- YTi2Ga2Sb (space group P4mm), at 2 GPa: DFT-PBE lattice constant a 4.085 Å, lattice constant c 7.328 Å, density 6.053 g/cm³, mean distance to the nearest neighbour 2.757 Å
- tetragonal GeSi<sub>4</sub>C<sub>5</sub> (space group #82): revPBE+SOC calculated band gap 1.47 eV
- orthorhombic GaCuAsBr (space group #24), [100]–[010] shear strain: +1.12%: DFT-PBE energy relative to the unstrained cell 0.190 meV/atom
- orthorhombic NiFeB<sub>2</sub> (space group #38): DFT-PBE net magnetic moment 0.29 μB/atom
- monoclinic SiO<sub>2</sub> (silicon dioxide) (space group #15): GLLB-SC mean electron effective mass 0.59 m_e; vs expt.: SiO2 (amorphous): electron mass 0.5 m_e (film, tunnelling effective mass, thermally grown thin oxide, Fowler-Nordheim tunnelling)
- cubic CuNi (space group #221): WC (remark: doubtful) density of states within about 0.2 eV of the Fermi level 1.256 states/eV per atom
- PbSi5C5Sn (space group P3m1), at 4 GPa: DFT-r2SCAN (remark: doubtful) density of states within about 0.4 eV of the Fermi level 0.114 states/eV per atom
- 4H-zinc(II) sulfide, (0001) biaxial strain, ε = -1.5%: HSE06@PBE calculated band gap 3.38 eV; vs expt.: unstrained ZnS (4H, P63mc): band gap 3.85 eV
- tetragonal InScN<sub>2</sub> (space group #123), -0.75% [001] uniaxial strain: GW (G0W0@LDA) calculated smallest direct gap 1.782 eV
- tetragonal SnTiBa<sub>2</sub>O<sub>6</sub> (space group #123), (001) biaxial strain, ε = +1.5%: DFT-PBE calculated band gap 1.51 eV
- MgSO4 (space group Cmcm), -0.5% biaxial strain in the (001) plane: DFT-r2SCAN volume 10.8 Å³/atom; vs expt.: unstrained MgSO4 (Cmcm): volume 10.96 Å³/atom (4 K, diffraction)
- tetragonal Bi<sub>6</sub>YNa (space group #123), P = 4.5 GPa: DFT (LDA) calculated band gap 0.00 eV
- orthorhombic Pb<sub>8</sub>SSe<sub>7</sub> (space group #38), +2% [100] uniaxial strain: rev-vdW-DF2 volume 29.5 Å³/atom
- CdHgS2 (space group Cm), -1% uniaxial strain along [100]: DFT-r2SCAN lattice constant a 15.27 Å, lattice constant b 4.201 Å, lattice constant c 7.228 Å, density 6.079 g/cm³, mean distance to the nearest neighbour 2.551 Å, shortest distance from Cd to its first shell of neighbours 2.546 Å
- tetragonal MgAlCH (space group #123), -1.5% [110] uniaxial strain: DFT-PBEsol lowest optical phonon at the zone centre (negative if imaginary) 184.0 cm⁻¹
- TaVS5 (space group C2/m): DFT-PBE density of states within about 0.4 eV of the Fermi level 0.547 states/eV per atom
- monoclinic NbO<sub>2</sub> (niobium(IV) oxide) (space group #12): DFT-PBEsol density of states within about 0.4 eV of the Fermi level 0.313 states/eV per atom
- CaCO3 (space group Ama2): DFT (LDA) (remark: doubtful: it includes the strain energy of another functional's geometry) energy relative to the Pnma structure 31.79 meV/atom
- cubic PbGa<sub>2</sub> (space group #227): PBE+rVV10L density of states within about 0.2 eV of the Fermi level 0.443 states/eV per atom
- tetragonal MgCaNH (space group #109), (100) biaxial strain, ε = -1.5%: PET-OMAD-S+D3(BJ) (machine-learned potential) energy relative to the unstrained cell 3.013 meV/atom, mean in-plane stress, positive in tension -2.813 GPa
- hexagonal Co<sub>6</sub>MoW (space group #187), (0001) biaxial strain, ε = -0.5%: DFT (LDA) net magnetic moment 0.10 μB/atom
- trigonal NiPtFe (space group #156), (0001) biaxial strain, ε = +2%: PW91 volume 13.5 Å³/atom
- rhombohedral Zr<sub>2</sub>NO (space group #166): DFT-r2SCAN (remark: doubtful: it includes the strain energy of another functional's geometry) formation energy -2.32 eV/atom
- tetragonal Bi<sub>2</sub>ZnMnNa<sub>2</sub> (space group #115): DFT-PBE largest spin moment on one atom 3.898 μB
- ZrPtSSe<sub>3</sub>, two-dimensional structure, biaxial strain ε<sub>∥</sub> = -0.75%: DFT-PBEsol (remark: doubtful) electron affinity 4.78 eV
- rhombohedral Co<sub>3</sub>CdMg<sub>2</sub>O<sub>6</sub> (space group #146): DFT-PBEsol (remark: not the ground state) formation energy -1.30 eV/atom
- H5K3Zn (space group I4/mcm), -0.75% biaxial strain in the (001) plane: PET-MAD-S 1.6 (machine-learned potential) volume 16.9 Å³/atom; vs expt.: unstrained H5K3Zn (I4/mcm): volume 17.83 Å³/atom (diffraction)
- Al2NP (space group P3m1): PET-MAD-S 1.6 (machine-learned potential) lowest optical phonon at the zone centre (negative if imaginary) 170.3 cm⁻¹
- tetragonal CoPt<sub>2</sub>Ni<sub>9</sub> (space group #123): DFT-PBE formation energy -0.04 eV/atom
- trigonal Re<sub>4</sub>S<sub>3</sub>Se<sub>2</sub>Te<sub>3</sub> (space group #156): PBE+D3(BJ) density 9.640 g/cm³, mean distance to the nearest neighbour 2.532 Å, lattice constant a 3.284 Å, lattice constant c 25.49 Å, mean distance from the Re site to its 6 nearest neighbours 2.551 Å
- monoclinic GaSc<sub>4</sub>Y<sub>3</sub>N<sub>8</sub> (space group #6): DFT-r2SCAN calculated smallest direct gap 0.773 eV
- tetragonal NiPtCo<sub>2</sub>Fe<sub>2</sub> (space group #99), (001) biaxial strain, ε = +2.4%: SevenNet-0 (machine-learned potential) energy relative to the unstrained cell 2.171 meV/atom, mean in-plane stress, positive in tension 1.040 GPa